Calculations on Ca3Pd7Ag2 in C2/m, No. 12 with PBEsol (remark: doubtful: it relaxed to a cell whose proportions differ from the given one's by over 8%) yield a density of states within about 0.4 eV of the Fermi level of 0.478 states/eV per atom.

Calculations on a neutral missing In atom (v_In) (site 1 of 3) in Ca2AgIn8 in P4/mmm, No. 123 (33-atom supercell) with HISS yield a density of states within about 0.4 eV of the Fermi level of 0.347 states/eV per atom.

Calculations on N substituting for S (site 2 of 6) in NbW3S6Te2 in P3m1 (1 in 18) with rVV10 yield a density of states within about 0.4 eV of the Fermi level of 0.385 states/eV per atom.

With rev-vdW-DF2, we obtain for Rh16Al15Sb in Fm-3m a density of states within about 0.4 eV of the Fermi level of 0.491 states/eV per atom.

With HSE06, we obtain for As substituting for Nb in A15 Nb3Al in Pm-3n (1 in 24) a density of states within about 0.4 eV of the Fermi level of 0.751 states/eV per atom.

Calculations on SrCuAs in I4_1md, No. 109 with PBEsol yield a density of states within about 0.4 eV of the Fermi level of 0.252 states/eV per atom.

With r²SCAN+rVV10, we obtain for In substituting for Ga in NbCo2Ga in Fm-3m (1 in 8) a density of states within about 0.4 eV of the Fermi level of 0.258 states/eV per atom, a spin polarisation near the Fermi level of 73.92 %, a net spin moment of the cell of 16 μB and a largest spin moment on one atom of 1.169 μB.

With r²SCAN+rVV10+SOC, we obtain for La12AgAl3 in P4/mmm, No. 123 a density of states within about 0.4 eV of the Fermi level of 1.180 states/eV per atom.

With HSEsol, we obtain for IrPt5Pd4Si5 in C2, No. 5 (long dopant–dopant distance) a density of states within about 0.4 eV of the Fermi level of 0.249 states/eV per atom.

Calculations on a neutral missing N atom (v_N) (site 4 of 4) in HfZr6N7 in C2/m, No. 12 (28-atom supercell) with r²SCAN+D3(BJ)-ATM+SOC yield a density of states within about 0.4 eV of the Fermi level of 0.324 states/eV per atom.

Calculations on MnGa4 in R-3m, No. 166 with r2SCAN yield a density of states within about 0.4 eV of the Fermi level of 0.240 states/eV per atom and a largest spin moment on one atom of 1.766 μB. Experimentally, MnGa4 (cubic PtHg4 type, Im-3m) has an ordered moment of 0.8 μB (for Mn, 1.5 K, neutron powder diffraction).

Calculations on a Hf substitutional on Ti (Hf_Ti) (3-fold site) in Ti4AlC3 in P6_3/mmc, No. 194 (12.5% Hf doping) with r2SCAN yield a density of states within about 0.4 eV of the Fermi level of 0.257 states/eV per atom.

Calculations on a neutral missing Al atom (v_Al) in Mg3AlB8 in P6/mmm, No. 191 (48-atom supercell) with mBEEF yield a density of states within about 0.4 eV of the Fermi level of 0.196 states/eV per atom.

With r2SCAN, we obtain for a C substitutional on N (C_N) in Sc3AlN2 in P6_3/mmc, No. 194 (1-in-16 replacement) a density of states within about 0.4 eV of the Fermi level of 0.329 states/eV per atom.

Calculations on a Ge substitutional on Ga (Ge_Ga) in Ti2Ni4CdGa in P4/mmm, No. 123 (1-in-4 replacement) with PBEsol yield a density of states within about 0.4 eV of the Fermi level of 1.040 states/eV per atom.

With PBEsol, we obtain for neutral antisite vanadium on the Ga sublattice in VCuGa2 in P4/mmm, No. 123 (32-atom supercell) a density of states within about 0.4 eV of the Fermi level of 0.486 states/eV per atom.

Calculations on Mg4Pd3In in P4/mmm, No. 123 with rMS-RPBEl yield a density of states within about 0.4 eV of the Fermi level of 0.341 states/eV per atom.

Calculations on an In substitutional on Tl (In_Tl) in Y3Tl in R-3m, No. 166 (1-in-9 doping, with +0.75% equibiaxial strain parallel to (111)) with HSE06 yield a density of states within about 0.4 eV of the Fermi level of 1.149 states/eV per atom.

With PBEsol, we obtain for TaW3Nb in Fmm2, No. 42 a density of states within about 0.4 eV of the Fermi level of 0.577 states/eV per atom, a shear modulus (Hill average) of 106.4 GPa, a Young's modulus (Hill average) of 282.1 GPa, a Poisson's ratio (Hill average) of 0.326, a longitudinal speed of sound in a polycrystal of 4.946 km/s and a transverse speed of sound in a polycrystal of 2.516 km/s.

With OFR2, we obtain for a neutral Hf vacancy (site 1 of 2) in Hf3Ta2NbC6 in P-1 (24-atom cell) a density of states within about 0.4 eV of the Fermi level of 0.224 states/eV per atom.

Calculations on neutral antisite Ta on the Hf sublattice (Ta_Hf) (site 1 of 2) in Hf4TaC5 in R-3m, No. 166 (30-atom supercell) with revTPSS yield a density of states within about 0.4 eV of the Fermi level of 0.215 states/eV per atom.

With HSE06, we obtain for SrAu3Zn2 in P6/mmm, No. 191 a density of states within about 0.4 eV of the Fermi level of 0.327 states/eV per atom.

With SCAN, we obtain for a neutral missing Rh atom (v_Rh) (5-fold site) in Ca2Rh3PtSn4 in P-4m2, No. 115 (30-atom supercell) a density of states within about 0.4 eV of the Fermi level of 0.517 states/eV per atom.

With r²SCAN+SOC, we obtain for a neutral missing Ag atom (v_Ag) in Au5Ag4 in I4/mmm, No. 139 (27-atom supercell) a density of states within about 0.4 eV of the Fermi level of 0.249 states/eV per atom.